Computed values

Formula & Space group & System & measured & Theory & Volume [Å³ per atom] \\
\hline
MgTe & F-43m & -1% uniaxial strain along [110] & unstrained MgTe (P63mc): volume = 32.42 Å³/atom (diffraction) & PET-OMAD-S (machine-learned potential) & 33.3 \\
SnGeO$_4$ & No. 119 & +1% (001) biaxial strain & - & DFT-r2SCAN & 12.2 \\
InAl$_5$P$_6$ & No. 146 & - & - & SCAN & 21.2 \\
Sc2Ir & I4/mmm & - & - & DFT-r2SCAN & 20.1 \\
cubic KBH4 & F-43m & - & KBH4 (P42/nmc): volume = 12.01 Å³/atom (diffraction) & DFT-r2SCAN & 12.0 \\
CsNaLa$_2$O$_4$ & No. 187 & - & - & PET-OMat-S+D3(BJ) (machine-learned potential) & 18.6 \\
La$_2$IrAg & No. 11 & - & - & HISS & 27.3 \\
In3Al2P5 & I-4m2 & - & - & GFN1-xTB (tight binding) & 24.4 \\
Ta3Zr3CN2 & P3m1 & - & - & r2SCAN+SOC & 14.9 \\
chalcopyrite ZnSiP2 & I-42d & +2% biaxial strain in the (100) plane & - & DFT-r2SCAN & 19.3 \\
CaPdTe & No. 216 & - & - & PET-OMat-S (machine-learned potential) & 25.0 \\
InAuCu2Sn8 & I4/mmm & - & - & DFT-HSE06 & 25.2 \\
Sb$_2$CrO$_2$Se$_3$ & No. 139 & - & - & DFT-r2SCAN & 17.9 \\
WCoAl5 & P4/mmm & - & - & HISS & 14.5 \\
Ba$_3$PtO$_4$ & No. 139 & - & - & HISS & 18.0 \\
GaSb$_3$Se$_4$Te$_2$ & No. 160 & - & - & BEEF-vdW & 30.1 \\
Y4Hf3ZrSb4 & C2/m & - & - & HISS & 25.0 \\
wolframite-type InVO4 & P2/c & -1.5% biaxial strain in the (001) plane & unstrained InVO4 (Cmcm): volume = 13.53 Å³/atom (diffraction) & BEEF-vdW & 11.3 \\
Cu$_2$CdGeS$_2$Se$_2$ & No. 42 & -3.6% (001) biaxial strain & - & DFT-PBEsol & 20.4 \\
Ta$_4$Au & No. 87 & +2% (110) biaxial strain & - & vdW-DF2 & 19.6 \\
RuCuAl2 & P63mc & - & - & HSE12s & 14.4 \\
Au5Sn & R32 & - & volume = 17.88 Å³/atom (diffraction) & r2SCAN+SOC & 18.2 \\
Au$_5$In & No. 189 & - & - & DFT-r2SCAN & 18.0 \\
PbZn$_3$O$_4$ & No. 115 & - & - & DFT-r2SCAN & 13.7 \\
In$_2$Ga$_2$Al$_3$Sb$_7$ & No. 160 & - & - & PET-OMat-S (machine-learned potential) & 31.9 \\
RhAuCuZn & No. 47 & - & - & SevenNet-l3i5 (machine-learned potential) & 14.6 \\
tantalum & No. 229 & -1% (111) biaxial strain & unstrained Ta (Im-3m): volume = 18.06 Å³/atom (diffraction) & DFT-PBEsol & 17.5 \\
BSi$_2$Sb & No. 122 & - & - & DFT-r2SCAN & 18.5 \\
Pb$_3$SnTi$_2$O$_9$ & No. 99 & - & - & mBEEF & 14.2 \\
Cd$_2$ZnTe$_3$ & No. 44 & - & - & DFT-r2SCAN & 32.9 \\
Ba4Zn & I4/m & - & - & DFT-r2SCAN & 51.0 \\
Ni$_2$Pt$_2$Al & No. 12 & - & - & DFT-HSE06 & 13.0 \\